* MgCdSSe (P3m1), (101̄0) biaxial strain, ε = +2.4%: PBEsol+D3(BJ) theoretical band gap 1.0 eV
* orthorhombic GeS, (100) biaxial strain, ε = +2%: PBE0 theoretical band gap 2.7 eV; vs experimental value: unstrained GeS (orthorhombic, Pnma): band gap = 1.8 eV
* ordered Hf₀.₇₅Zr₀.₂₅O₂ (Amm2): HSEsol theoretical band gap 6.0 eV
* SrCd₃O₄ (Pm3̄m), lattice fixed to that of SrEu₃O₄: LDA+U theoretical band gap 0.0 eV
* chalcopyrite CuAlTe₂: PW91 theoretical band gap 1.0 eV; vs experimental value: band gap = 2.06 eV
* Ca₂ZnN₂ (I4/mmm): DFT-PBE theoretical band gap 0.8 eV; vs experimental value: band gap = 1.6 eV (crystalline Ca2ZnN2, powder)
* ordered Ge₀.₅Si₂.₅N₄ (Pm), -3% equibiaxial strain in (010), other strain components zero: HSE06+D3(BJ) theoretical band gap 5.4 eV
* Ag₃Hg (Pm3̄m), lattice fixed to that of Ti₃Hg: DFT-PBEsol theoretical band gap 0.0 eV
* Pd₃GaBiS₂ (R3̄m), +3% equibiaxial strain in (101̄0), other strain components zero: DFT-PBE theoretical band gap 0.0 eV
* SrAuAs (P6₃/mmc): HSE06+D4 theoretical band gap 0.0 eV
* 14H-SiC: PBE0@PBE theoretical band gap 3.4 eV; vs experimental value: SiC (phase not stated): band gap = 3.3 eV
* MgCd₂HgTe₄ (Pm), [010] axis strained uniaxially by -1.5%: PBE+D3(BJ) theoretical band gap 0.8 eV
* LiPd (P6̄m2), (101̄0) biaxial strain, ε = +3%: WC+SOC theoretical band gap 0.0 eV
* BaIn₂ (P4/nmm), [110] axis strained uniaxially by -3%: DFT-r2SCAN theoretical band gap 0.0 eV
* AlN (F4̄3m): HSE06@PBE theoretical band gap 4.6 eV; vs experimental value: band gap = 5.34 eV (zinc blende, indirect)
* AgAuS (Cmcm): r²SCAN0 (remark: doubtful: the k-mesh, or the interpolation on it, may be too coarse) theoretical band gap 2.2 eV